Computed values

HfSe2, nanosheet, strained -0.8% along both in-plane axes by HSE06@PBE -> calculated smallest valence-to-conduction band gap at the same k-point 2.364 eV
VPBr, nanosheet, strained +2% along both in-plane axes by GGA-PBE (remark: doubtful) -> work function Φ 4.0 eV
CoNiSi4 (space group R-3m) by GGA-PBEsol -> lattice parameter along the a axis 3.768 Å, lattice constant c 37.07 Å, calculated density 5.026 g/cm^3, mean NN distance 2.281 Å, min. Si–1NN distance 2.247 Å, maximum first-shell bond length around silicon 2.671 Å
InGaSb2 (space group Cm), biaxially strained by -2.4% in the (100) plane by GGA-PBEsol -> lattice parameter along the a axis 23.39 Å, unit-cell edge length b 4.358 Å, lattice constant c 7.563 Å, calculated density 5.840 g/cm^3, mean NN distance 2.660 Å, min. In–1NN distance 2.755 Å
SnWSe4 (space group P2/m) by r²SCAN (remark: doubtful: it includes the strain energy of another functional's geometry) -> E_f -0.3 eV/atom
ZnSnBr6 (space group R-3) by PET-OMat-S (machine-learned potential) -> C44 12.31 GPa
InS (space group C2/m) by r²SCAN+rVV10 -> total energy with respect to the P63/mmc structure -2.82 meV/atom
Y2MnCoO6 (space group P-6m2), biaxially strained by -1% in the (11-20) plane by GGA-PBEsol (remark: not the ground state; doubtful: the cells may differ in a second way, such as a distortion that only some of them made, so their differences needn't come from the stated change) -> electronic DOS in a window of about ±0.2 eV centered on the Fermi energy 0.323 states/eV per atom, spin polarization near the Fermi level -70.25 %, highest spin magnetic moment among all atomic sites 3.040 Bohr magnetons, E(ε) − E(0) -2.016 meV/atom, average of the two in-plane principal stresses (tension taken as positive) -2.182 GPa
ZrHfN2 (space group P4/mmm) by MACE-MPA-0 (machine-learned potential) -> bulk modulus B 267 GPa
SrV2O6 (space group Fm-3m) by r²SCAN -> atomic volume 12 Å^3/atom; vs experimental value: SrV2O6 (Pnma): volume = 12.49 Å³/atom (diffraction)
HfSn3Se8 (space group R-3m) by MACE-MPA-0 (machine-learned potential) (remark: without LO-TO splitting) -> highest Γ-point phonon frequency 190 cm⁻¹
RbF (space group Fm-3m), +2% [110] uniaxial strain by DFT-LDA (remark: without LO-TO splitting) -> highest Γ-point phonon frequency 177 cm⁻¹; vs experimental value: unstrained RbF (Fm-3m): highest zone-centre phonon = 156 cm⁻¹ (far-infrared reflection)
HfNb4C2N3 (space group R3m), +0.8% biaxial strain in the (0001) plane by r²SCAN+rVV10 -> electronic DOS in a window of about ±0.2 eV centered on the Fermi energy 0.334 states/eV per atom
Cu2SiO3 (space group Cmc21) by GGA-PBEsol -> electron band mass 0.72 m₀
SrGa2In2 (space group Imm2), -2.4% (010) biaxial strain, out-of-plane dimension fixed by GGA-PBE -> electronic DOS in a window of about ±0.2 eV centered on the Fermi energy 0.296 states/eV per atom, E(ε) − E(0) 9.522 meV/atom, average of the two in-plane principal stresses (tension taken as positive) -2.507 GPa
Sc5Al3N8 (space group P3m1) by PBE0 -> calculated smallest valence-to-conduction band gap at the same k-point 3.883 eV
Mo2SSe3 (space group P3m1) by PBE+D3(BJ) -> calculated density 6.703 g/cm^3, mean NN distance 2.485 Å, lattice parameter along the a axis 3.242 Å, lattice constant c 12.54 Å, average nearest-neighbor distance at the 6-coordinate Mo site 2.495 Å
InGa3Al2Sb6 (space group Cm) by MACE-MPA-0 (machine-learned potential) -> lowest Γ-point phonon frequency excluding acoustic modes (imaginary reported as negative) 38.15 cm⁻¹
Na2TaNbO6 (space group Fm-3m), under 2.5 GPa by DFT-LDA -> calculated smallest valence-to-conduction band gap at the same k-point 1.920 eV
Sr7CaTi8O24 (space group Pm-3m), biaxially strained by +0.5% in the (111) plane by GGA-PBE -> E(ε) − E(0) 0.558 meV/atom, average of the two in-plane principal stresses (tension taken as positive) 1.685 GPa
InGa4AlN6 (space group Cm), biaxially strained by -1% in the (010) plane by PET-OMat-S (machine-learned potential) -> atomic volume 12 Å^3/atom
Mg5S2Se2Te (space group R3m) by GGA-PBEsol -> calculated band gap 1.2 eV
NaLiSi2 (space group C2/c) by GGA-PBE -> harmonic mean of the directional hole effective masses 1.038 m₀
Ca2HfSnO6 (space group I4/m), on the lattice of Sr2HfSnO6 by r²SCAN -> calculated smallest valence-to-conduction band gap at the same k-point 4.167 eV